Calculations on Ga3Te2Se [Cm, no. 8] with PET-OMat-S+D3(BJ) (machine-learned potential) yield a G_Hill of 14.22 GPa and a Young's modulus (Voigt–Reuss–Hill average) of 35.41 GPa.

With SevenNet-l3i5+D3(BJ) (machine-learned potential), we obtain for zinc-blende GaN [F-43m, no. 216] a G_Hill of 88.75 GPa, a Young's modulus (Voigt–Reuss–Hill average) of 228.4 GPa, an elastic stiffness coefficient c11 of 242.2 GPa, an elastic stiffness coefficient c12 of 146.7 GPa, an elastic stiffness coefficient c44 of 134.2 GPa and a ν (Hill average) of 0.287. In experiments on it, the C11 is 285 GPa (4.7 K, picosecond acoustics). In experiments on GaN (F-43m), the Young's modulus is 293 GPa (film, Berkovich nanoindentation), the C12 is 149 GPa (film, 515 nm, 295 K, surface Brillouin scattering) and the C44 is 157.7 GPa (film, 515 nm, 295 K, surface Brillouin scattering). In experiments on GaN (P63mc), the Poisson's ratio is 0.183 (298 K). In experiments on GaN (wurtzite, P63mc), the shear modulus is 121 GPa (single crystal, indentation).